Formula & Symmetry & System & Functional & Remark & Result & experimental value \\
\hline
In5As2Sb3 & Imm2 & -4.5% biaxial strain in the (001) plane & HSE06 & - & calculated band gap 0.00 eV & unstrained InAs0.4Sb0.6 (alloy, F-43m): optical gap = 0.1 eV (298 K, approximate composition of gap minimum; may be raised by Moss-Burstein shift, optical absorption) \\
rhombohedral sodium ruthenium fluoride (NaRuF6) & R-3 & - & PBEsol & doubtful: two programs disagree under PBEsol & lowest optical phonon at the zone centre (negative if imaginary) 41.53 cm⁻¹ & - \\
HgGeF$_{6}$ & #148 & - & PBEsol+D3 & without LO-TO splitting & highest zone-center phonon 587 cm-1 & - \\
NiPt$_{2}$Au$_{9}$ & #12 & under biaxial strain of -1.5% in the (001) plane & PBEsol & - & volume 16.0 Å³/atom & - \\
Nb$_{2}$SnS$_{3}$Se$_{3}$ & #156 & - & rVV10 & without LO-TO splitting & highest zone-center phonon 349 cm-1 & - \\
TaIr & #65 & - & PBEsol & - & density of states within about 0.2 eV of the Fermi level 0.757 states/eV per atom; mean Fermi velocity 4.682 10⁵ m/s & - \\
Nb$_{5}$Ag & #65 & - & SG4 & - & density of states within about 0.2 eV of the Fermi level 0.956 states/eV per atom & - \\
Lu$_{2}$SnSe & #166 & - & r2SCAN & - & lowest optical phonon at the zone centre (negative if imaginary) 84.67 cm⁻¹ & - \\
Zr4TeSe3 & I4mm & - & r2SCAN & - & density 6.593 g/cm³; mean distance to the nearest neighbour 2.776 Å; lattice constant a 5.184 Å; lattice constant c 13.67 Å; mean distance from Se to its 6 nearest neighbours 2.922 Å; mean distance from Te to its 6 nearest neighbours 3.080 Å & - \\
Ag$_{2}$CdThTe$_{4}$ & #10 & - & r2SCAN & - & formation energy -0.61 eV/atom & - \\
ScAgGa & #187 & [1$\bar{1}$00] axis strained uniaxially by +0.75% & rSCAN & - & volume 18.5 Å³/atom & - \\
CaFeCoP$_{2}$ & #119 & - & optB88-vdW+U & doubtful: it relaxed to a cell whose proportions differ from the given one's by over 8% & density of states within about 0.2 eV of the Fermi level 0.478 states/eV per atom & - \\
ordered Sc$_{0.25}$Ga$_{0.5}$Al$_{0.25}$N & #82 & - & PBEsol & - & bulk modulus 177 GPa & - \\
VRu$_{2}$Zn & #123 & - & HSE03 & - & density of states within about 0.2 eV of the Fermi level 0.525 states/eV per atom; mean Fermi velocity 4.327 10⁵ m/s & - \\
ordered Sr$_{2}$SeBr$_{0.5}$Cl$_{1.5}$ & #8 & - & PET-MAD-S 1.6 (machine-learned potential) & - & lowest optical phonon at the zone centre (negative if imaginary) 59.89 cm⁻¹ & - \\
silver hexafluorotantalate & #166 & - & PBEsol & - & volume 14.1 Å³/atom & AgTaF6 (P42/mcm): volume = 14.98 Å³/atom (diffraction) \\
TiIrRhCd & #216 & - & HSE12 & without LO-TO splitting & highest zone-center phonon 215 cm-1 & - \\
Li4AgCl5 & R3m & +1% uniaxial strain along [1-100] & GW (G₀W₀@PBEsol) & - & calculated band gap 4.91 eV & - \\
CuCdZnO$_{3}$ & #164 & - & r²SCAN+rVV10 & - & formation energy -1.10 eV/atom & - \\
RbNaCdS$_{2}$ & #119 & - & PET-OMat-S (machine-learned potential) & - & elastic constant C44 0.81 GPa; Poisson's ratio (Hill average) 0.359 & - \\
Ta$_{2}$Nb$_{2}$Mn & #69 & - & r2SCAN & - & volume 16.4 Å³/atom & - \\
ordered InSbS$_{1.5}$Se$_{1.5}$ & #160 & under biaxial strain of -2% in the (0001) plane & r²SCAN+D3(BJ) & without LO-TO splitting & highest zone-center phonon 292 cm-1 & - \\
SrBeAsH & P3m1 & - & MACE-MPA-0 (machine-learned potential) & - & formation energy -0.75 eV/atom & - \\
SrTiPt$_{2}$Sn & #119 & - & HSE06 & without LO-TO splitting & highest zone-center phonon 225 cm-1 & - \\